Simulation summary

Crystal; Symmetry; Functional; Remark; Highest-frequency Γ mode without LO–TO splitting [cm⁻¹]; experimental value
rhombohedral ordered Na₀.₆₂₅Li₀.₃₇₅NbO₃; #146; r2SCAN; without LO-TO splitting; 908; -
CaBO2(OH); P21; r2SCAN; without LO-TO splitting; 3583; -
trigonal Mg₂ZnP₂; #156; r2SCAN; without LO-TO splitting; 362; -
hexagonal sodium peroxide (Na₂O₂); #194; r2SCAN; without LO-TO splitting; 782; Na2O2 (P-62m): highest zone-centre phonon 794 cm⁻¹ (powder, Raman)
monoclinic Ac₂O₂(C₄O₄); #12; r2SCAN+rVV10; without LO-TO splitting; 1828; -
LiBiSe2; I41/amd; r2SCAN; without LO-TO splitting; 171; -
orthorhombic BaSn₂Te₂S; #44; r2SCAN; without LO-TO splitting; 158; -
triclinic ordered Sr₁.₇₅Ca₀.₂₅SiS₄; #1; r2SCAN; without LO-TO splitting; 564; -